{"compound": "In3Rh2La2(100)", "space_group": "C2/m", "system": "9.4 Å thick layer", "method": "r²SCAN", "computed energy band gap [eV]": 0.00}
{"compound": "La4Pd3Rh", "space_group": "Cm", "method": "PBEsol", "longitudinal wave speed c_L in a polycrystal [km/s]": 3.502, "isotropic aggregate V_S [km/s]": 1.550, "θ_D from elastic constants [K]": 180.6}
{"compound": "Cd3Hg2Se2Te3", "space_group": "Cm", "system": "(010) surface, 9.0 Å film", "method": "PBEsol", "surface energy γ [J m⁻²]": 0.22}
{"compound": "W5Ta3(110)", "space_group": "P4/mmm", "system": "6.8 Å thick layer", "method": "HISS", "electron work function [eV]": 5.03}
{"compound": "Al3GaP3As", "space_group": "Pm", "system": "neutral V_{As} defect, periodic cell with 32 atoms", "method": "HSE06", "remark": "doubtful", "computed width of the largest electronic gap close to E_F [eV]": 1.295, "total spin moment per cell [μB]": 0.001, "maximum local spin moment [μB]": 0.001}
{"compound": "1T-PtSe2", "system": "Mg_{Pt} defect, 1 out of 9", "method": "optB88-vdW", "average DOS within approximately ±0.4 eV of the Fermi level [states/eV per atom]": 0.294}
{"compound": "WMoS2Se2", "space_group": "Pmc21", "system": "sheet, 2 layers", "method": "r²SCAN+D3(BJ)", "computed minimum direct energy gap [eV]": 1.643, "lab value": "WMoS2Se2 (alloy, P63/mmc): optical gap = 1.74 eV (nanostructure, UV-Vis absorbance)"}
{"compound": "Pt7MnSr2P3", "space_group": "F222", "method": "r²SCAN", "average DOS within approximately ±0.4 eV of the Fermi level [states/eV per atom]": 0.366, "spin polarisation of the electronic states near the Fermi level [%]": 8.25, "maximum local spin moment [μB]": 4.363}
{"compound": "CdZn2Se3", "space_group": "Cc", "system": "(010) surface, 18.4 Å film", "method": "r²SCAN+D4", "valence band maximum below the vacuum level [eV]": 5.90}
{"compound": "Zn3Ca2Sr2(10-11)", "space_group": "R-3m", "system": "8.9 Å thick layer", "method": "optPBE-vdW", "average DOS within approximately ±0.2 eV of the Fermi level [states/eV per atom]": 0.805}
{"compound": "V2WMoTe8", "space_group": "Pmm2", "method": "r²SCAN+rVV10", "remark": "doubtful: the average over energy may be far from the value at the Fermi level itself, and can even change the other way", "spin polarisation of the electronic states near the Fermi level [%]": -22.02}
{"compound": "Ir2SrBa3O8", "space_group": "Amm2", "method": "PBEsol", "V/N [Å³ per atom]": 14.7}
{"compound": "Pd6Pt2V", "space_group": "Fmmm", "system": "Ni_{Pt} defect, 1 out of 6", "method": "r²SCAN", "remark": "doubtful", "average DOS within approximately ±0.4 eV of the Fermi level [states/eV per atom]": 0.991, "spin polarisation of the electronic states near the Fermi level [%]": -16.51, "total spin moment per cell [μB]": 1.314, "maximum local spin moment [μB]": 1.016}
{"compound": "AgTaHf(101)", "space_group": "P4/nmm", "system": "12.8 Å thick layer", "method": "HSE06", "electron work function [eV]": 3.95}
{"compound": "Fe2YBa3O9", "space_group": "P-3m1", "system": "neutral V_{Ba} defect (site 2 of 2), periodic cell with 30 atoms", "method": "vdW-DF-cx", "average DOS within approximately ±0.4 eV of the Fermi level [states/eV per atom]": 0.285, "spin polarisation of the electronic states near the Fermi level [%]": -41.69, "total spin moment per cell [μB]": 12.03, "maximum local spin moment [μB]": 2.238}
{"compound": "B2 AlPd", "space_group": "Pm-3m", "method": "WC", "average DOS within approximately ±0.4 eV of the Fermi level [states/eV per atom]": 0.320}
{"compound": "Zr4AsN2S", "space_group": "P-6m2", "system": "neutral V_{Zr} defect (site 1 of 2), 32-atom host supercell, chemical potentials taken from the elemental phases", "method": "HSE06", "remark": "doubtful: it includes the strain energy of another functional's geometry", "formation enthalpy [eV]": 2.01}
{"compound": "Hf2VSe6", "space_group": "R-3", "method": "LDA", "E_form [eV per atom]": -1.12}
{"compound": "RuNiCuAl2", "space_group": "I4mm", "system": "(100) surface, 4.4 Å film", "method": "r²SCAN", "electron work function [eV]": 4.09}
{"compound": "Sc6AsS5", "space_group": "C2/m", "method": "PBEsol", "θ_D from elastic constants [K]": 493.2}
{"compound": "HgCd4S2Te2Se", "space_group": "Cm", "method": "PBEsol", "remark": "doubtful: the gap is so narrow that the bands may be inverted", "electron band mass [mₑ]": 0.04}
{"compound": "Mo2WO6(100)", "space_group": "P42/mnm", "system": "4.9 Å thick layer", "method": "r²SCAN", "electron work function [eV]": 4.84}
{"compound": "KHBr2", "space_group": "P63/mmc", "method": "r²SCAN", "E_form [eV per atom]": -1.20}
{"compound": "Ga2Mo2Ti(101)", "space_group": "P4/mbm", "system": "9.1 Å thick layer", "method": "HSE06", "computed energy band gap [eV]": 0.00}